{"formula": "ordered GeSe0.5Te0.5", "sg": "Cm", "xc": "DFT-PBEsol", "volume per atom [A^3/atom]": 23.9}
{"formula": "α-quartz GeO2", "sg": "P3221", "xc": "HSE06@PBE", "theoretical energy gap [eV]": 5.05, "measured": "band gap 6.6 eV (hexagonal, quartz type)"}
{"formula": "YAl2Si2(11-20) slab", "sg": "P-3m1", "case": "10.4 Å thick layer", "xc": "SevenNet-0 (machine-learned potential)", "surface energy [J/m2]": 0.90}
{"formula": "HfGeSi4N8", "sg": "I-4", "xc": "GFN1-xTB (tight binding)", "highest Γ-point phonon frequency of the simulation cell [cm-1]": 855.2}
{"formula": "ZnTe", "sg": "F-43m", "case": "(110) surface, 6.6 Å film", "xc": "DFT-PBE", "conduction band minimum below the vacuum level [eV]": 3.55, "measured": "ZnTe (F-43m): electron affinity 3.53 eV"}
{"formula": "SrMgO4", "sg": "P21/c", "xc": "MACE-MPA-0 (machine-learned potential)", "E_form [eV/atom]": -1.90}
{"formula": "Fe", "sg": "Fm-3m", "case": "(111) surface, 9.8 Å film", "xc": "DFT-PBE", "remark": "doubtful", "mean density of states in a window of roughly ±0.2 eV centred on EF [states/eV per atom]": 1.923}
{"formula": "Mn6MgInC2", "sg": "Fm-3m", "xc": "PET-OMat-S (machine-learned potential)", "volume per atom [A^3/atom]": 11.9}
{"formula": "Al2InGa3Sb6(010) slab", "sg": "Cm", "case": "13.1 Å thick layer", "xc": "LAK", "remark": "doubtful: it includes the strain energy of another functional's geometry", "surface energy [J/m2]": 0.59}
{"formula": "ordered Mg0.5Zn0.5O", "sg": "P3m1", "case": "substitutional F impurity at the O site (FO) (site 6 of 6), substituted fraction x = 1/18", "xc": "DFT-PBEsol", "remark": "doubtful", "ΔE_sub [eV]": 0.43}
{"formula": "ilmenite-type potassium metaantimonate(11-20) slab", "case": "8.2 Å thick layer", "xc": "DFT-PBE", "theoretical energy gap [eV]": 2.13}
{"formula": "In2AlAsSb2", "sg": "Imm2", "case": "(010) surface, 6.6 Å film", "xc": "HSE06@PBE", "valence band maximum below the vacuum level [eV]": 5.06}
{"formula": "rock-salt InAs", "sg": "Fm-3m", "xc": "PW91", "volume per atom [A^3/atom]": 24.3, "measured": "InAs (F-43m): volume 27.79 Å³/atom (diffraction)"}
{"formula": "lithium chromite", "sg": "C2/m", "case": "substitutional N impurity at the O site (NO), substituted fraction x = 1/16", "xc": "DFT (r2SCAN)", "theoretical widest gap in the density of states around EF [eV]": 1.742, "theoretical electronic gap between occupied and empty levels [eV]": 0.481}
{"formula": "TlBPAs", "sg": "R3m", "xc": "DFT-PBE", "mean density of states in a window of roughly ±0.4 eV centred on EF [states/eV per atom]": 0.157}
{"formula": "fluorite-type nickel disilicide(111) slab", "case": "9.4 Å thick layer", "xc": "DFT (LDA)", "mean density of states in a window of roughly ±0.2 eV centred on EF [states/eV per atom]": 0.357}
{"formula": "rock-salt BaO", "sg": "Fm-3m", "case": "(001) surface, 11.2 Å film", "xc": "DFT-PBEsol", "surface energy [J/m2]": 0.35}
{"formula": "thortveitite-type indium pyrosilicate", "case": "neutral Si vacancy (VSi), 33-atom supercell", "xc": "HSE06@PBE", "theoretical electronic gap between occupied and empty levels [eV]": 1.982, "net spin magnetization integrated over the cell [μB]": 4, "maximum site-projected spin moment [μB]": 0.621}
{"formula": "LuTlAsCl", "sg": "R3m", "case": "2D slab, 1L", "xc": "PBE+D3(BJ)", "mean NN distance [Å]": 2.819, "separation of the outermost nuclei along the surface normal [Å]": 4.964, "lattice constant a [Å]": 4.002}
{"formula": "molybdenum monoarsenide", "sg": "P63/mmc", "case": "neutral Mo vacancy (VMo) (site 2 of 2), 32-atom supercell", "xc": "DFT-PBEsol", "mean density of states in a window of roughly ±0.4 eV centred on EF [states/eV per atom]": 0.488}
{"formula": "SnGe2", "sg": "Imm2", "case": "(010) surface, 19.3 Å film, hydrogen-capped", "xc": "PBE+D3", "remark": "doubtful", "mean density of states in a window of roughly ±0.2 eV centred on EF [states/eV per atom]": 0.018}
{"formula": "hexagonal tungsten monocarbide", "sg": "P-6m2", "case": "biaxially strained by -3% in the (0001) plane", "xc": "DFT-PBE", "mean density of states in a window of roughly ±0.4 eV centred on EF [states/eV per atom]": 0.135}
{"formula": "ordered MoS0.5Se1.5", "sg": "P-6m2", "case": "substitutional I impurity at the Se site (ISe) (site 1 of 3), x_I = 16.7%", "xc": "PBE+D3(BJ)", "remark": "doubtful", "net spin magnetization integrated over the cell [μB]": 0.122, "maximum site-projected spin moment [μB]": 0.088}
{"formula": "Sn5ZnO6", "sg": "Pm", "case": "sheet, 2 layers", "xc": "r2SCAN+D3(BJ)", "remark": "doubtful", "valence band maximum below the vacuum level [eV]": 4.40}